{"compound": "Sc4TeSe5", "space_group": "C2", "method": "DFT-PBEsol", "E_form [eV/atom]": -1.57}
{"compound": "H3Se2", "space_group": "P1", "method": "rev-vdW-DF2", "remark": "without LO-TO splitting", "highest phonon wavenumber at q = 0 (without LO–TO splitting) [cm^-1]": 2259}
{"compound": "NbMoW2Ru4Co8", "space_group": "I4mm", "method": "DFT-r2SCAN", "volume [Å3/atom]": 12.4}
{"compound": "Co4Pt6Ni2CuAu3", "space_group": "P1", "method": "HISS", "density of states N(E) averaged over approximately EF ± 0.4 eV [states/eV per atom]": 0.264, "near-EF spin polarization [%]": -13.80, "maximum spin magnetic moment on a single atom [μ_B]": 2.335}
{"compound": "Cs3Cl2Br", "space_group": "P-6m2", "system": "+1.6% uniaxial strain along [0001]", "method": "GW (G₀W₀@PBE)", "theoretical electronic band gap [eV]": 6.83}
{"compound": "Li6TaBiO8", "space_group": "Fmm2", "system": "-3% uniaxial strain along [010]", "method": "evGW0@r²SCAN", "theoretical direct band gap [eV]": 4.941}
{"compound": "BaV5O8", "space_group": "P4/m", "system": "on the lattice of BaNb5O8", "method": "DFT-r2SCAN", "average distance from each atom to its closest neighbor [Å]": 1.966, "V-site bond distance averaged over the first neighbor shell [Å]": 2.058}
{"compound": "Zn2In2GaGe", "space_group": "P1", "system": "-1.6% biaxial strain in the (001) plane", "method": "DFT-HSE06", "remark": "doubtful: this method may have relaxed the cell to another structure than the given one", "volume [Å3/atom]": 20.1}
{"compound": "VTaCTe2", "space_group": "P3m1", "method": "r²SCAN+D3(BJ)", "mass per unit volume [g/cm^3]": 9.008, "average distance from each atom to its closest neighbor [Å]": 2.412, "unit cell dimension a [Å]": 3.333, "c lattice constant [Å]": 9.566, "average nearest-neighbor distance at the 3-coordinate Te site [Å]": 2.757}
{"compound": "TiSe2", "space_group": "P63mc", "system": "-3% biaxial strain in the (0001) plane, other dimensions held", "method": "MS1", "density of states N(E) averaged over approximately EF ± 0.2 eV [states/eV per atom]": 0.270}
{"compound": "V2AlC MAX phase", "space_group": "P63/mmc", "method": "DFT-r2SCAN", "density of states N(E) averaged over approximately EF ± 0.2 eV [states/eV per atom]": 0.542}
{"compound": "LiVPO5", "space_group": "Aem2", "method": "HSE03", "total magnetic moment per atom [μ_B/atom]": 0.12}
{"compound": "RnF3", "space_group": "P2_1/c", "system": "on the lattice of XeF3", "method": "rVV10", "remark": "doubtful", "directionally averaged hole effective mass (harmonic mean) [m0]": 4.177}
{"compound": "HfPdMn", "space_group": "I4mm", "method": "DFT (LDA)", "total magnetic moment per atom [μ_B/atom]": 0.00}
{"compound": "Li3TaO4", "space_group": "Pm", "method": "DFT-PBEsol", "total energy with respect to the Pmn21-ordered phase [meV/atom]": 165.2}
{"compound": "Ta4Ni", "space_group": "I4/m", "method": "DFT-HSE06", "density of states N(E) averaged over approximately EF ± 0.2 eV [states/eV per atom]": 0.813}
{"compound": "Au5Al2", "space_group": "C2/c", "method": "SCAN", "theoretical electronic band gap [eV]": 0.00, "measured": "Au5Al2 (orthorhombic): band gap 0 eV (metallic, no gap)"}
{"compound": "hcp nickel", "space_group": "P6_3/mmc", "method": "SevenNet-l3i5 (machine-learned potential)", "volume [Å3/atom]": 10.8, "measured": "Ni (Fm-3m): volume 10.94 Å³/atom (diffraction)"}
{"compound": "lutetium fluoride (LuF3)", "space_group": "P6_3/m", "system": "on the lattice of NpF3", "method": "DFT-PBEsol", "isotropic shear modulus μ (Hill approximation) [GPa]": 14.11, "polycrystalline Young's modulus (Hill) [GPa]": 36.94, "second-order elastic constant C11 [GPa]": 64.73, "second-order elastic constant C12 [GPa]": 15.22, "second-order elastic constant C13 [GPa]": 23.13}
{"compound": "Rb2PbTe2", "space_group": "Ibam", "system": "+0.75% biaxial strain in the (001) plane", "method": "DFT-HSE06", "unit cell dimension a [Å]": 8.545, "cell length b [Å]": 14.82, "c lattice constant [Å]": 7.619, "mass per unit volume [g/cm^3]": 4.361, "average distance from each atom to its closest neighbor [Å]": 3.370, "shortest Te nearest-neighbour distance [Å]": 3.153}
{"compound": "tantalum disulfide (TaS2)", "space_group": "R-3m", "system": "+1.5% shear strain between [11-20] and [0001]", "method": "rev-vdW-DF2", "density of states N(E) averaged over approximately EF ± 0.2 eV [states/eV per atom]": 0.504, "mean Fermi speed [10⁵ m/s]": 5.194, "strain energy [meV/atom]": 0.122, "shearing stress (τ) [GPa]": 0.124}
{"compound": "La4PdO7", "space_group": "C2/m", "system": "-4.5% uniaxial strain along [100]", "method": "DFT-PBEsol", "remark": "doubtful: the gap is so narrow that the bands may be inverted", "directionally averaged hole effective mass (harmonic mean) [m0]": 1.978}
{"compound": "Mg3STe2", "space_group": "P3m1", "method": "DFT-r2SCAN", "volume [Å3/atom]": 29.7}
{"compound": "TaNbN2", "space_group": "Imm2", "system": "-3% biaxial strain in the (001) plane, other dimensions held", "method": "DFT-PBEsol", "remark": "doubtful: the gap is so narrow that the bands may be crossed or inverted", "theoretical direct band gap [eV]": 0.887}
{"compound": "InSn3", "space_group": "I-42d", "method": "MACE-MPA-0 (machine-learned potential)", "lowest zone-center optical phonon frequency (negative if imaginary) [cm^-1]": 16.34}
{"compound": "CuAl2O4", "space_group": "Fd-3m", "system": "at 9 GPa", "method": "DFT-PBEsol", "density of states N(E) averaged over approximately EF ± 0.4 eV [states/eV per atom]": 0.478, "near-EF spin polarization [%]": -68.39, "maximum spin magnetic moment on a single atom [μ_B]": 0.640}
{"compound": "manganese(III) sulfide (Mn2S3)", "space_group": "R-3c", "system": "at 1.5 GPa", "method": "DFT-PBEsol", "total magnetic moment per atom [μ_B/atom]": 0.00}
{"compound": "HfTiNbGe", "space_group": "P4mm", "method": "PET-MAD-S 1.6 (machine-learned potential)", "incompressibility [GPa]": 121}
{"compound": "VGe2", "space_group": "P6222", "system": "+2% biaxial strain in the (0001) plane, other dimensions held", "method": "DFT-PBEsol", "strain energy [meV/atom]": 11.63, "average in-plane stress (tensile positive) [GPa]": 6.264}
{"compound": "TaW5", "space_group": "C2/m", "method": "DFT-r2SCAN", "incompressibility [GPa]": 300}
{"compound": "GaAl3As4", "space_group": "R3m", "method": "DFT-PBEsol", "remark": "without LO-TO splitting", "highest phonon wavenumber at q = 0 (without LO–TO splitting) [cm^-1]": 376}
{"compound": "Cu2AuInTiSe4", "space_group": "P-42m", "method": "DFT-r2SCAN", "CBM effective mass [m0]": 0.79}